{"formula": "monoclinic Mo₃TaS₅Te₃", "sg": "Pm, No. 6", "case": "(001) biaxial strain, ε = -1.2%", "xc": "PBE+D3(BJ)", "cell length a [Å]": 5.665, "b [Å]": 3.176, "c lattice constant [Å]": 13.11, "mass per unit volume [g/cm³]": 7.124, "mean NN distance [Å]": 2.488, "shortest Ta–neighbor distance in the first coordination shell [Å]": 2.393}
{"formula": "YNbO4", "sg": "P21", "case": "+0.75% uniaxial strain along [001]", "xc": "PBEsol", "volume [Å3/atom]": 11.8, "experiment": "unstrained YNbO4 (C2/c): volume 12.22 Å³/atom (diffraction)"}